First-principles data

Compound & Space group & Case & Theory & Remark & Result & measured \\
\hline
SiO$_2$ & P2$_1$/c & (100) plane strained biaxially by -0.75% & GGA-PBEsol & - & calculated E$_g$^dir 5.650 eV & unstrained SiO2 (P42/mnm): optical gap = 8.75 eV (single crystal, 290 K, optical absorption threshold) \\
double perovskite Ca$_3$WO$_6$ & - & (100) plane strained biaxially by +1.5% & GLLB-SC & - & calculated E$_g$^dir 5.770 eV & - \\
YBaO6I & P312 & - & HSE & - & calculated E$_g$^dir 4.022 eV & - \\
Y$_4$HfGe$_3$O$_{14}$ & R-3m & - & PBE0 & - & calculated E$_g$^dir 6.132 eV & - \\
NbSe2Cl2 & - & sheet, -2% uniaxial strain in its plane, at right angles to a shortest lattice vector & GW (G0W0 from r²SCAN) & - & calculated E$_g$^dir 3.118 eV & - \\
C10H5FN2 & P-1 & - & HSE06+D3(BJ) & - & calculated E$_g$^dir 3.295 eV & - \\
CH$_3$Cl & Cmc2$_1$ & under 6 GPa & optB88-vdW & - & calculated E$_g$^dir 5.527 eV & - \\
C$_{13}$H$_6$F$_4$O$_4$S & P2$_1$2$_1$2$_1$ & - & DFT-LDA & - & calculated E$_g$^dir 2.611 eV & - \\
NaLiZnTe2 & P3m1 & +3% biaxial strain in the (0001) plane & GGA-PBEsol & - & calculated E$_g$^dir 0.712 eV & - \\
La7YO12 & Pm & - & PBE0-1/3 & - & calculated E$_g$^dir 5.522 eV; median optical transition energy 11.35 eV & - \\
SbSe$_2$ & C2 & - & rMS-RPBEl & - & calculated E$_g$^dir 0.971 eV & - \\
Zn2SiO4-V & Imma & +1.5% biaxial strain in the (001) plane & HSE & - & calculated E$_g$^dir 4.287 eV; ΔE vs. the undeformed cell 3.503 meV/atom; mean biaxial stress (tension positive) 3.763 GPa & unstrained Zn2SiO4 (willemite, R-3): band gap = 5.4 eV \\
CsLaGe2O6 & P4/mmm & - & HSEsol & - & calculated E$_g$^dir 1.049 eV & - \\
Ga2Al2NAs3 & Cm & on the lattice of Ga2Al2NP3 & r²SCAN & doubtful: the gap is so narrow that the bands may be crossed or inverted & calculated E$_g$^dir 0.117 eV & - \\
MgCd2Zn3Te6 & Cm & -2.25% biaxial strain in the (010) plane & TM & - & calculated E$_g$^dir 1.186 eV & - \\
Ni2In-type CaH$_2$ & P6$_3$/mmc & unrelaxed symmetry: Cmcm & B3PW91 & - & calculated E$_g$^dir 3.864 eV; median optical transition energy 6.903 eV; relative total energy (P63/mmc phase taken as zero) 0.00 meV/atom & - \\
Hf$_2$Ag$_2$ZnF$_{14}$ & C2/m & - & WC & - & calculated E$_g$^dir 0.800 eV & - \\
ordered Ga$_{0.75}$Al$_{0.25}$Te$_{0.25}$Se$_{0.75}$ & P3m1 & under 4 GPa & HSE06+D3 & - & calculated E$_g$^dir 1.556 eV; hole effective mass (harmonic mean over directions) 0.270 m₀ & - \\
SrTiF$_6$ & R-3m & - & BLYP & - & calculated E$_g$^dir 4.485 eV & - \\
Ag$_2$HgSnSTe$_3$ & Cm & (010) plane strained biaxially by +1.6% & evGW@r²SCAN & - & calculated E$_g$^dir 0.286 eV & - \\
ordered Sr$_{0.75}$Ca$_{0.25}$O & Pm-3m & - & PBEsol+U & - & calculated E$_g$^dir 3.219 eV & - \\
SnGeTe3 & P21/c & - & HSE & - & calculated E$_g$^dir 0.893 eV & - \\
Ga$_2$Te$_5$ & Cmc2$_1$ & [100] axis strained by +1.6%, remaining dimensions unchanged & DFT-LDA & - & calculated E$_g$^dir 0.690 eV & Ga2Te5 (I4/m): smallest direct gap = 1.36 eV (film, optical absorption corrected for scattering) \\
GaBr2I & C2/m & on the lattice of ScBr2I & HSE06+D3 & - & calculated E$_g$^dir 2.875 eV; arithmetic mean of the Voigt and Reuss shear moduli 4.91 GPa; Hill-averaged Young's modulus 12.35 GPa; VRH Poisson's ratio 0.258 & - \\